revTPSS run on CuCaP (space group P6_3/mmc), +1.5% uniaxial strain along [0001] finished: calculated band gap = 0.00 eV; vs expt.: CuCaP (hexagonal, planar Cu-P sheets, P63/mmc): optical gap 2.5 eV (film, optical transmission and reflection)